Calculated properties

| Compound | Symmetry | System | expt. | Theory | Remark | Result |
|---|---|---|---|---|---|---|
| AgTi4 | I4/mmm | +3% shear strain between [100] and [001] | - | DFT (PBEsol) | - | mean density of states in a window of roughly ±0.2 eV centred on E$_{F}$ 1.258 states/eV per atom; energy relative to the unstrained structure 3.170 meV per atom; shearing stress 2.067 GPa |
| Mo$_{2}$SSe$_{2}$Te | No. 160 | - | - | r2SCAN+D3(BJ) | - | unit cell dimension a 3.325 angstrom; c lattice constant 39.13 angstrom; mass density 6.776 g/cm³; average nearest-neighbor distance ⟨d$_{NN}$⟩ 2.522 angstrom; shortest S–neighbor distance in the first coordination shell 2.430 angstrom; longest S bond length in the first coordination shell 2.430 angstrom |
| L21 TaCo$_{2}$Ga | - | under biaxial strain of -3.6% in the (001) plane, other dimensions fixed | - | r2SCAN meta-GGA | - | mean density of states in a window of roughly ±0.2 eV centred on E$_{F}$ 0.188 states/eV per atom; mean magnitude of the group velocity on the Fermi surface 4.961 10⁵ m/s; degree of spin polarisation around E$_{F}$ 99.97 %; highest spin magnetic moment among all atomic sites 1.105 μB; energy relative to the unstrained structure 55.73 meV per atom; ⟨σ$_{∥}$⟩ (tension positive) -20.83 GPa |
| V3CrB8 | P6/mmm | - | - | MACE-MPA-0 (machine-learned potential) | - | C$_{44}$ 223.7 GPa; highest phonon frequency at q = 0 for the cell used in the calculation 954.4 cm-1; ΔE$_{mix}$ vs. P6/mmm VB$_{2}$ and P6/mmm CrB$_{2}$ -13.47 meV per atom; Poisson's ratio from the Hill-averaged bulk and shear moduli 0.198; polycrystalline P-wave velocity 10.87 km s⁻¹; isotropic aggregate V$_{S}$ 6.669 km s⁻¹ |
| Nb2MoRu4Cu | P4/mmm | - | - | MACE-MPA-0 (machine-learned potential) | doubtful: it relaxed to a cell whose proportions differ from the given one's by over 8% | E$_{f}$ -0.09 eV/atom |
| LiAl3As2Se2 | P-4m2 | - | - | DFT (PBEsol) | - | theoretical minimum vertical band gap 1.765 eV |
| AlGaSc6Si4 | C2/m, #12 | +1.6% biaxial (001) strain at constant perpendicular cell length | - | PET-OMAD-S (machine-learned potential) | without LO-TO splitting | highest optical phonon frequency at Γ 371 cm-1 |
| chalcopyrite ZnGeAs$_{2}$ | - | uniaxially strained by -2% along [100] | unstrained ZnGeAs2 (chalcopyrite, I-42d): band gap 1.15 eV (at Γ) | GW (G₀W₀@HSE06) | - | theoretical minimum vertical band gap 1.302 eV |
| Cd2Mg2S3Se | Pmm2 | - | - | DFT (PBEsol) | - | theoretical energy band gap 1.72 eV |
| Mg2SbN | R-3m | - | - | DFT-LDA | - | mean density of states in a window of roughly ±0.2 eV centred on E$_{F}$ 0.131 states/eV per atom; Hill-averaged shear modulus G$_{H}$ 39.71 GPa; polycrystalline Young's modulus (Hill) 102.6 GPa; C$_{11}$ 206.5 GPa; C$_{12}$ 69.35 GPa; C$_{13}$ 14.91 GPa |
| Sn3Si4Ge7 | R3m | - | - | MS1 | doubtful: it includes the strain energy of another functional's geometry | E$_{f}$ 0.11 eV/atom |
| Cu2HgSnTe3Se | Cm | - | - | HISS | - | theoretical energy band gap 0.74 eV |
| Sc$_{4}$PtAg$_{3}$ | No. 123 | - | - | r2SCAN meta-GGA | - | average volume per atom 19.3 Å^3/atom |
| LaAuGa$_{6}$ | No. 123 | at a pressure of 20 GPa | - | r2SCAN meta-GGA | - | average volume per atom 16.7 Å^3/atom |
| CaFI | P4/nmm | - | - | r2SCAN meta-GGA | doubtful | m$_{e}$* 0.66 m₀ |
| Sr$_{3}$Ag$_{2}$Mg$_{2}$P$_{4}$ | No. 164 | -2% (10$\bar{1}$0) biaxial strain | - | DFT (PBEsol) | - | average volume per atom 22.0 Å^3/atom |
| Sc$_{2}$Te$_{2}$Se | No. 9 | - | - | DFT (PBEsol) | - | polycrystalline P-wave velocity 4.187 km s⁻¹; isotropic aggregate V$_{S}$ 2.207 km s⁻¹; Debye temperature from elastic wave velocities 244.1 K |
| Mg$_{2}$Si$_{2}$PSb$_{2}$As | No. 5 | - | - | DFT (PBEsol) | - | compression modulus 54 GPa |
| VWGe$_{2}$Si$_{2}$ | No. 12 | - | - | r2SCAN meta-GGA | - | mass density 8.726 g/cm³; average nearest-neighbor distance ⟨d$_{NN}$⟩ 2.597 angstrom; unit cell dimension a 8.614 angstrom; b 3.228 angstrom; c lattice constant 6.447 angstrom; β (conventional cell) 112.2 ° |
| WMoGa | No. 107 | - | - | DFT (PBEsol) | - | C$_{13}$ 163.7 GPa; C$_{33}$ 340.8 GPa; C$_{44}$ 91.15 GPa; intraband plasma frequency ω$_{p}$ (isotropic average) 4.986 eV; intraband plasma energy for polarisation parallel to the basal plane 4.561 eV; bare c-axis plasma frequency ω$_{p}$,c 5.743 eV |
| InGa$_{2}$Al$_{2}$Sb$_{5}$ | No. 8 | - | - | DFT (PBEsol) | - | average volume per atom 29.9 Å^3/atom |
| Li$_{2}$SrSiS$_{4}$ | No. 121 | - | band gap 3.94 eV (powder, 295 K, diffuse reflectance) | HISS | - | theoretical minimum vertical band gap 4.241 eV |
| CdHgZn$_{2}$Se$_{4}$ | No. 160 | - | - | DFT (PBEsol) | doubtful: the gap is so narrow that the bands may be crossed or inverted | theoretical energy band gap 0.03 eV |
| GdSnN | No. 129 | at a pressure of 2 GPa | - | HSE06 hybrid DFT | - | mean density of states in a window of roughly ±0.2 eV centred on E$_{F}$ 0.368 states/eV per atom; degree of spin polarisation around E$_{F}$ 34.80 %; highest spin magnetic moment among all atomic sites 6.923 μB |